Simulation summary

CrF<sub>4</sub> (I4<sub>1</sub>md, tetragonal)
functional: r²SCAN+U
V/N: 11.9 Å^3/atom
measured: CrF4 (C2/c): volume = 12.42 Å³/atom (diffraction)

CaThF<sub>6</sub> (Fm-3m, cubic)
functional: DFT-HSE06
theoretical bandgap energy: 8.89 eV

NaLiSi<sub>3</sub>O<sub>7</sub> (Cc, monoclinic)
functional: DFT-r2SCAN
V/N: 12.5 Å^3/atom

ThAu2 (P6/mmm)
functional: DFT-r2SCAN
B<sub>0</sub>: 116 GPa

MnCoSb<sub>2</sub> (P-3m1, trigonal)
functional: DFT-PBE
max. atomic moment: 3.35 μB
magnetization: 0.63 T
absolute spin polarisation at the Fermi level: 46 %
energy gain of the FM state over the most stable alternative spin configuration: 13 meV per magnetic atom

Na<sub>4</sub>MgO<sub>3</sub> (P-1, triclinic)
functional: DFT-r2SCAN
net magnetization: 0.00 μB/atom

BaNi<sub>2</sub>O<sub>2</sub> (I4<sub>1</sub>/amd, tetragonal)
functional: DFT-r2SCAN
V/N: 16.1 Å^3/atom

Ni4Al4SnSi (P3m1)
functional: DFT-PBE
V/N: 14.3 Å^3/atom

NbTcO<sub>4</sub> (Pc, monoclinic)
functional: DFT-r2SCAN
theoretical smallest valence-to-conduction band separation at the same k-point: 1.16 eV

VMo<sub>3</sub>Ni<sub>2</sub>B<sub>4</sub> (Pmm2, orthorhombic)
functional: DFT-r2SCAN
crystallographic density D<sub>x</sub>: 8.30 g/cc
formation energy with respect to competing phases: 6 meV/atom
crystal binding energy relative to isolated atoms: 6.12 eV per atom
D(E<sub>F</sub>): 0.43 per eV per atom

Ta<sub>2</sub>ZnAl<sub>3</sub> (R-3m, rhombohedral)
functional: DFT-r2SCAN
shear modulus: 120 GPa
modulus of elasticity: 290 GPa

NaMgFeF<sub>6</sub> (Pmma, orthorhombic)
functional: r²SCAN+U
crystallographic density D<sub>x</sub>: 3.21 g/cc
formation energy with respect to competing phases: 27 meV/atom

LiCrO(SO<sub>4</sub>) (P-1, triclinic)
functional: r²SCAN+U
formation energy from the elements: -1.93 eV per atom

BaMgGe (P4/nmm)
functional: DFT-PBE
formation energy from the elements: -0.55 eV per atom

ordered Mg<sub>0.5</sub>Zn<sub>0.5</sub>SiO<sub>3</sub> (C2/c, monoclinic)
functional: DFT-r2SCAN
net magnetization: 0.00 μB/atom

Ac<sub>2</sub>SeS<sub>2</sub> (Pnma, orthorhombic)
functional: r²SCAN+D4
V/N: 28.5 Å^3/atom

UMo2N6 (Amm2)
functional: DFT-r2SCAN
V/N: 13.4 Å^3/atom

SrSnN<sub>2</sub> (R-3m, rhombohedral)
functional: DFT-PBE
theoretical smallest valence-to-conduction band separation at the same k-point: 0.86 eV

NaFePO4 (Cmcm)
functional: r²SCAN+U
V/N: 11.1 Å^3/atom
measured: NaFePO4 (Pnma): volume = 11.12 Å³/atom (diffraction)

LiTi<sub>2</sub>Cl<sub>6</sub> (R3, rhombohedral)
functional: r²SCAN+U+rVV10
theoretical bandgap energy: 0.97 eV

SrCu<sub>2</sub>ZnOSe<sub>2</sub> (C2, monoclinic), no spin
functional: DFT-r2SCAN
V/N: 17.6 Å^3/atom

Cs3NbO4 (Imm2)
functional: DFT-HSE06
theoretical smallest valence-to-conduction band separation at the same k-point: 5.01 eV

LuHO (P4/nmm, tetragonal)
functional: DFT-HSE06
theoretical bandgap energy: 2.72 eV

Fe<sub>2</sub>O<sub>3</sub> (Cmce, orthorhombic)
functional: r²SCAN+U
formation energy from the elements: -1.61 eV per atom
measured: Fe2O3 (hematite, R-3c): formation enthalpy = -196.8 kcal/mol, or -1.707 eV/atom (298 K)

Y3BiS6 (P21/m)
functional: r²SCAN+D4
V/N: 26.9 Å^3/atom

CoMnF<sub>6</sub> (R-3, rhombohedral)
functional: PBE+U
V/N: 12.9 Å^3/atom

ScMgGe (I4/mmm)
functional: DFT-r2SCAN
shear modulus: 57 GPa
modulus of elasticity: 138 GPa

KBaIrP2 (Cmcm)
functional: DFT-PBE
crystallographic density D<sub>x</sub>: 5.60 g/cc
crystal binding energy relative to isolated atoms: 4.02 eV per atom
D(E<sub>F</sub>): 0.25 per eV per atom

Ac<sub>2</sub>CuO<sub>4</sub> (I4/mmm, tetragonal)
functional: DFT-r2SCAN
crystallographic density D<sub>x</sub>: 9.47 g/cc
formation energy with respect to competing phases: -18 meV/atom
crystal binding energy relative to isolated atoms: 6.02 eV per atom

Heusler Co<sub>2</sub>FeSi
functional: DFT-r2SCAN
crystallographic density D<sub>x</sub>: 7.63 g/cc
formation energy with respect to competing phases: -54 meV/atom
crystal binding energy relative to isolated atoms: 5.11 eV per atom
D(E<sub>F</sub>): 0.17 per eV per atom

Li<sub>2</sub>TiGeO<sub>5</sub> (P1, triclinic)
functional: DFT-r2SCAN
theoretical smallest valence-to-conduction band separation at the same k-point: 3.58 eV

Zr<sub>2</sub>C (Pa-3, cubic)
functional: DFT-PBE
net magnetization: 0.00 μB/atom